{"compound": "rhombohedral ScGeTe3", "space_group": "No. 148", "method": "r2SCAN meta-GGA", "shear modulus [GPa]": 13, "Young's modulus [GPa]": 31}
{"compound": "monoclinic BiNbO4", "space_group": "No. 13", "method": "r2SCAN+rVV10", "theoretical least direct gap [eV]": 2.54, "observed": "BiNbO4 (P-1): optical gap = 3.36 eV (at an unstated temperature, by diffuse reflectance, on a polycrystal)"}
{"compound": "(111)-oriented monoclinic Ac2Be2O5 surface", "space_group": "No. 15", "method": "r2SCAN meta-GGA", "surface energy [J/m²]": 1.18}
{"compound": "kesterite-type Ag2ZnGeSe4", "system": "temperature: 600, bands: hse06, carriers: electrons, doping: 19", "method": "r2SCAN's bands fitted to HSE06's (with spin-orbit coupling)", "band gap of the bands used, in HSE06 with spin-orbit coupling [eV]": 1.22}
{"compound": "rhombohedral HoOs3IrP12", "space_group": "No. 148", "method": "r2SCAN meta-GGA", "volume [Å³ per atom]": 15.5}
{"compound": "CuGaGe2P4", "space_group": "I-4", "system": "temperature: 300", "method": "DFT (PBEsol)", "lattice thermal conductivity along c at 300 K by the Boltzmann equation in PBEsol [W/(m K)]": 48.28}
{"compound": "(010)-oriented monoclinic Zr2CuGa3 surface", "space_group": "No. 8", "method": "r2SCAN meta-GGA", "work function [eV]": 4.39}
{"compound": "ZnCl2", "space_group": "Ibam", "method": "r2SCAN+rVV10", "bulk modulus [GPa]": 12, "observed": "ZnCl2 (low-pressure phase): bulk modulus = 15.1 GPa"}